Calculated properties

Mg4CuAl (I422)
functional: HSE12
volume: 19.7 Å³/atom

WMo2 (P-1), -1.5% biaxial strain in the (010) plane
functional: DFT-PBEsol
volume: 15.2 Å³/atom

AgBiO3 (C2/m)
functional: DFT-r2SCAN
volume: 15.3 Å³/atom
experiment: AgBiO3 (R-3): volume 14.81 Å³/atom (diffraction)

Sn2F3Br (Cmcm), on the lattice of Sn2F3I
functional: PBEsol+D3
calculated smallest direct gap: 2.884 eV

Hg2SiGeP4 (No. 82)
functional: PET-OMat-S (machine-learned potential)
bulk modulus: 69 GPa

Mg2Ge (No. 129)
functional: DFT-r2SCAN
transverse speed of sound in a polycrystal: 3.177 km/s
elastic Debye temperature: 385.4 K
experiment: Mg2Ge (Fm-3m): Debye temperature 488 K (calorimetric, specific heat)

Sc2RuIn (No. 123), pressurized to 3 GPa
functional: PET-OMAD-S (machine-learned potential)
volume: 18.2 Å³/atom
experiment: Sc2RuIn (P4/mmm) at ambient pressure: volume 19.23 Å³/atom (293 K, diffraction)

Mg2La3Ga (No. 65)
functional: SG4
formation energy: -0.26 eV/atom

In6N5As (No. 157)
functional: PET-OMat-S (machine-learned potential)
lowest optical phonon at the zone centre (negative if imaginary): 69.60 cm⁻¹

Ba3SrSn2S8 (No. 5)
functional: WC
remark: doubtful: it includes the strain energy of another functional's geometry
energy of mixing from Sr2SnS4 and Ba2SnS4 in the Ama2 structure: -1.615 meV/atom

IrPdO4 (Cmmm), +2.25% biaxial strain in the (001) plane, other dimensions held
functional: DFT-HSE06
net magnetic moment: 0.23 μB/atom

Zn3Ge5 (No. 166)
functional: AM05
remark: doubtful: it includes the strain energy of another functional's geometry
formation energy: 0.23 eV/atom

Ta2NiAl3 (P63/mmc)
functional: DFT-PBEsol
volume: 14.4 Å³/atom

pyrite-type GeN2, pressurized to 5 GPa
functional: AM05
mean electronic relative permittivity: 7.004
long-wavelength refractive index (mean over directions): 2.647
birefringence (extraordinary less ordinary index): 0.000

GaNbO4 (F-43m)
functional: BLYP
remark: doubtful
mean electron effective mass: 1.04 m_e

In2PBi (No. 122)
functional: DFT (LDA)
lowest optical phonon at the zone centre (negative if imaginary): 35.36 cm⁻¹

RbBrF2 (No. 166)
functional: r2SCAN+D3(BJ)
static dielectric constant: 5.0

Cs4Cu4TeSe3 (No. 8)
functional: DFT-r2SCAN
mean electron effective mass: 0.37 m_e

LaPt3Al2 (No. 191), +2.25% [0001]/[11-20] shear strain
functional: PET-OMAD-S (machine-learned potential)
remark: without LO-TO splitting
highest zone-center phonon frequency: 369 cm-1

SrPt2In2 (No. 139)
functional: DFT-HSE06
lowest optical phonon at the zone centre (negative if imaginary): 78.78 cm⁻¹

In2Ga2S3Se (No. 156), pressurized to 4.5 GPa
functional: r2SCAN+D3(BJ)
remark: without LO-TO splitting
highest zone-center phonon frequency: 355 cm-1

NaKPdH2 (No. 107)
functional: MGGAC
remark: doubtful: the gap is so narrow that the bands may be inverted
mean electron effective mass: 0.24 m_e

ScTaO4 (No. 119)
functional: DFT-r2SCAN
volume: 13.2 Å³/atom

Sr4MgZnAl2In4 (No. 1)
functional: DFT (LDA)
density of states within about 0.4 eV of the Fermi level: 0.412 states/eV per atom
energy of mixing from Sr2MgAlIn2 and Sr2ZnAlIn2 in the Cm structure: 4.216 meV/atom